Bi2Ge3Se6 in R-3m by vdW-DF-cx → net magnetic moment μ 0.00 μ_B/atom
BaPdSn3 in I4mm by DFT-r2SCAN → bulk modulus K 61 GPa
Ca5Al2Si3O14 in P1 by DFT-r2SCAN → calculated band gap 4.78 eV
AgMgGaSe3 in Cm by DFT-r2SCAN → net magnetic moment μ 0.00 μ_B/atom
Zr2GaN in P63/mmc, (21-30) surface by DFT-r2SCAN → E_vac − EF 3.08 eV
Ag2HgGeTe4 in I-4 by DFT-HSE06 → calculated band gap 0.55 eV
MgNiAs2O6 in P1 by r2SCAN+U → shear modulus 48 GPa, tensile modulus 123 GPa
alpha-BaZn2As2 in Pnma by DFT-r2SCAN → bulk modulus K 59 GPa
alpha-gallium(III) phosphate in P3121 by DFT-r2SCAN → shear modulus 29 GPa, tensile modulus 71 GPa
Ti4H9 in I4/mmm by the RPA on formation and cohesion (on r2SCAN's orbitals) → E_coh (RPA) 3.38 eV atom⁻¹
Ba2O(SO4) in C2/m by the RPA on formation and cohesion (on r2SCAN's orbitals) → E_coh (RPA) 4.81 eV atom⁻¹, energy of formation from the elements within the RPA -2.48 eV atom⁻¹
NaNbS6 in Cc by r2SCAN+rVV10 → net magnetic moment μ 0.00 μ_B/atom
rock-salt zirconium(III) nitride in Fm-3m by DFT-r2SCAN → ρ 7.25 g cm⁻³, E_hull (compound itself excluded from the hull) 16 meV per atom, crystal binding energy relative to isolated atoms 7.18 eV atom⁻¹, electronic DOS g(EF) 0.32 per eV per atom; vs expt.: density 7.3 g/cm³ (cubic, 293 K), cohesive energy 7.48 eV per atom (NaCl type)
MnNiAs in Pnma by PBEsol+DMFT at 600 K with a fixed double counting, paramagnetic → energy gap from paramagnetic DMFT 0.0 eV, largest instantaneous local magnetic moment along one axis from DMFT 3.62 Bohr magnetons, max. long-lived local moment mz (DMFT, PM phase) 3.45 Bohr magnetons
Y3PbC in Pm-3m by the RPA on the bulk modulus (on r2SCAN's orbitals) → B0 (RPA) 94.9 GPa
Mg5Te4S in Immm by r2SCANh → mean atomic volume 24.4 Å³ per atom
orthorhombic Cu3AsS4 by DFT-r2SCAN → ρ 4.52 g cm⁻³, E_hull (compound itself excluded from the hull) 24 meV per atom, crystal binding energy relative to isolated atoms 3.58 eV atom⁻¹; vs expt.: density 4.5 g/cm³ (enargite)
manganese(II) chromite in Fd-3m by r2SCAN+U → calculated band gap 2.84 eV; vs expt.: band gap 2.5 eV (single crystal, 10 K, optical conductivity onset from reflectivity)
Sr4As2O in I4/mmm by r2SCAN+rVV10 → calculated band gap 1.51 eV
LuAlO3 in Pnma by DFT-HSE06 → mean atomic volume 9.9 Å³ per atom
Zn3MnSe4 (2 1 0) surface in P-43m by DFT-r2SCAN → surface energy 0.69 J/m2
Tb3CuSnS7 in P63 by DFT-HSE06 (remark: 4f levels left out) → calculated band gap 2.56 eV
La3SiN in Pnma, (100) surface by DFT-r2SCAN → E_vac − EF 2.43 eV
Ti5In4Al in P4/mmm by DFT-PBEsol → calculated band gap 0.00 eV
Co2Ga2Ge in P-3m1 by DFT-r2SCAN → mean atomic volume 13.3 Å³ per atom
LiMgSbO4 in Imma by r2SCAN+rVV10 → mean atomic volume 11.2 Å³ per atom
Ca3Ni2H9 in P-3m1 by DFT-r2SCAN → mean atomic volume 9.2 Å³ per atom
Ti2Cu in I4/mmm by DFT-r2SCAN → formation energy per atom -0.12 eV atom⁻¹; vs expt.: formation enthalpy -24.6 kJ/mol (calorimetry)
MgGaF5 in C2221, gap: G0W0, wavelength: 157, thickness: 500 by DFT-r2SCAN → calculated Kane energy parameter of the lowest vertical band-to-band transition 4.19 eV
Ti3TaC2 in R-3m by DFT-r2SCAN → formation energy per atom -0.69 eV atom⁻¹
Ba3MoN4 in Pbca by DFT-r2SCAN → formation energy per atom -1.08 eV atom⁻¹
calcium carbodiimide in R-3m by derived from r2SCAN and from AFQMC on cohesion (with the RPA's size correction) → cohesive energy density (CED) by auxiliary-field QMC 0.394 eV/Å³